With HSE, we obtain for SrAgCuSi2 [#119] a compression modulus of 79 GPa.
With DFT-LDA, we obtain for LiRhS2 [P-3m1] (remark: without LO-TO splitting) a highest phonon wavenumber at q = 0 (without LO–TO splitting) of 355 cm-1.
With HSE, we obtain for HfS2 [Pbca] a computed E_gap of 2.09 eV. In experiments on HfS2 (hexagonal), the band gap is 2.0 eV (indirect).
With GGA-PBEsol, we obtain for GaAl4P2As3 [I-4m2] a wavenumber of the lowest-lying optical phonon at the Brillouin zone centre (negative if imaginary) of 71.71 cm-1.
With GFN1-xTB (tight binding), we obtain for W2Nb2SSe7 [#156] (remark: doubtful: it relaxed to a cell whose proportions differ from the given one's by over 8%) an electronic density of states near the Fermi level (within about 0.4 eV) of 0.608 states/eV per atom.
With HSE06+D3(BJ), we obtain for Hg2AsI2 [P-1] (at 2 GPa) a computed smallest valence-to-conduction band gap at the same k-point of 2.150 eV.
Calculations on In2Al2PSb3 [#115] with GGA-PBEsol yield a conduction-band effective mass of 0.05 mₑ.
Calculations on Au2In2S3Se [#5] with HSE yield a formation energy of -0.42 eV/atom.
Calculations on LiHgSeI [R3m] with PET-OMat-S (machine-learned potential) yield a wavenumber of the lowest-lying optical phonon at the Brillouin zone centre (negative if imaginary) of 24.67 cm-1.
Calculations on CsRbCdZrO4 [#82] with MACE-MPA-0 (machine-learned potential) yield a Voigt–Reuss–Hill shear modulus of 7.91 GPa, a Hill Young's modulus E_H of 21.92 GPa, a c11 of 58.10 GPa, a c12 of 23.32 GPa, a c13 of 30.15 GPa and a c33 of 29.51 GPa.
With PET-OMat-S (machine-learned potential), we obtain for Ga5As4Bi [#44] a wavenumber of the lowest-lying optical phonon at the Brillouin zone centre (negative if imaginary) of 41.20 cm-1.
With r²SCAN, we obtain for HgZn3S3Te [R3m] (+0.8% uniaxial strain along [1-100]) a strain energy of 0.101 meV per atom and a uniaxial stress (tension positive) of 0.444 GPa.
With HSE03, we obtain for In3Sn2 [P-3m1] a compression modulus of 39 GPa.
Calculations on PtSnS2Se [C2/m] with rVV10 yield a hole effective mass (harmonic mean over directions) of 1.007 mₑ.
Calculations on magnesium metasilicate [#72] with optB88-vdW yield a computed E_gap of 4.34 eV. Experimentally, MgSiO3 (enstatite, Pbca) has a band gap of 8.8 eV (300 K, normal-incidence specular reflectance).
With r²SCAN, we obtain for Cd2V2O7 [C2/m] a Debye temperature from elastic wave velocities of 348.9 K.
With BEEF-vdW, we obtain for KB3S5 [#1] (+2.4% uniaxial strain along [010]) a strain energy of 4.357 meV per atom and a uniaxial stress (tension positive) of 2.748 GPa.
With SCAN+rVV10, we obtain for Hf2ZnN [#194] (at 6 GPa) an atomic volume of 14.6 Å^3/atom.
Calculations on ordered MoSi0.5Ge0.5 [#65] with r²SCAN yield a formation energy of 0.13 eV/atom.
With PET-OMAD-S (machine-learned potential), we obtain for TaCr [Pm-3m] a longitudinal sound velocity v_l (polycrystalline) of 4.585 km/s, a polycrystalline shear wave velocity of 2.035 km/s and a Debye temperature from elastic wave velocities of 281.6 K.
Calculations on Ba2Au [#164] with HSE yield a wavenumber of the lowest-lying optical phonon at the Brillouin zone centre (negative if imaginary) of 57.01 cm-1.
With MS2, we obtain for Cu2GaSi [#123] an electronic density of states near the Fermi level (within about 0.2 eV) of 0.338 states/eV per atom.
Calculations on Te2P2S [#166] with DFT-LDA yield a hole effective mass (harmonic mean over directions) of 0.210 mₑ, a Voigt–Reuss–Hill shear modulus of 30.17 GPa, a Hill Young's modulus E_H of 74.17 GPa, a c11 of 138.3 GPa and a c12 of 27.40 GPa.
Calculations on W3CuAl2 [#10] with HLE17 yield an electronic density of states near the Fermi level (within about 0.2 eV) of 0.533 states/eV per atom.
With PET-OMAD-S (machine-learned potential), we obtain for ScPtP [#187] an atomic volume of 16.4 Å^3/atom.
With r2SCAN0, we obtain for scheelite-type yttrium orthovanadate [#88] a computed E_gap of 5.65 eV. Experimentally, YVO4 (I41/amd) has a band gap of 3.5 eV.
Calculations on zinc hexafluorostannate [#148] (-3% biaxial strain in the (0001) plane) with r²SCAN yield an atomic volume of 12.7 Å^3/atom. As measured, unstrained ZnSnF6 (R-3) has a volume of 13.55 Å³/atom (diffraction).
With mBEEF, we obtain for Ni4LiCu [#10] a magnetic moment per atom of 0.44 Bohr magnetons per atom.
Calculations on MgCd2S2Te [#156] (at 1.5 GPa) with HSE yield an atomic volume of 26.9 Å^3/atom.
With r2SCAN+rVV10+SOC, we obtain for Mg2SnPbS2Se2 [#8] (-2% uniaxial strain along [001]) a strain energy of 1.705 meV per atom and a uniaxial stress (tension positive) of -1.196 GPa.
Calculations on Ga2Ge2O7 [#12] with GGA-PBEsol yield a conduction-band effective mass of 0.26 mₑ.
With GGA-PBEsol, we obtain for Sr3CaSe8 [P2] a wavenumber of the lowest-lying optical phonon at the Brillouin zone centre (negative if imaginary) of 49.50 cm-1.